DFT results

In4As3Sb in Cm, +2% biaxial strain in the (001) plane / PBEsol / volume: 30.4 Å³ per atom
niobium carbide in P63/mmc / PBE / volume: 11.3 Å³ per atom [observed: NbC (Fm-3m): volume 11.16 Å³/atom (diffraction)]
Pb2SiN4 in Pm / LDA / volume: 14.0 Å³ per atom
Cu2Al3 in P-3m1, -0.8% biaxial strain in the (0001) plane / EAM (force field) / volume: 15.8 Å³ per atom
Hg4SeSTe2 in P4/mmm / LDA / volume: 24.3 Å³ per atom
pyrite-type silica / WC / volume: 7.4 Å³ per atom [observed: SiO2 (P3121): volume 12.58 Å³/atom (diffraction)]
zinc sulfide in P3m1 / LDA / volume: 22.7 Å³ per atom [observed: ZnS (8-layer polytype, P63mc): volume 19.71 Å³/atom (diffraction)]
TiMoRu3Co3 in P-4m2 / MACE-MPA-0 (machine-learned potential) / volume: 13.1 Å³ per atom
CaF2-type nickel disilicide / r2SCAN / volume: 13.0 Å³ per atom [observed: volume 13.17 Å³/atom (diffraction)]
ordered Mg0.5Zn0.5O in P3m1, P3m1 chemical order, 33% hetero-pairs / rigid-ion Morse (force field) / volume: 11.8 Å³ per atom
FePtPdNi in Pmm2, +2.4% biaxial strain in the (001) plane / PBE / volume: 13.9 Å³ per atom
3R-molybdenum disulfide in R3m, under uniaxial strain of +1% in the [0001] direction / PBE+D3(BJ) / volume: 17.3 Å³ per atom [observed: unstrained MoS2 (R3m): volume 17.61 Å³/atom (diffraction)]
CsCl-type VMn / MS2 / volume: 11.6 Å³ per atom [observed: volume 12.19 Å³/atom (diffraction)]
Ti5CN4 in I4/m / PBE / volume: 9.7 Å³ per atom
PdCoGe in P63/mmc / MACE-MPA-0 (machine-learned potential) (remark: not the ground state) / volume: 13.6 Å³ per atom
FeNbO2S2 in Pm, P = 8 GPa / PBEsol / volume: 12.9 Å³ per atom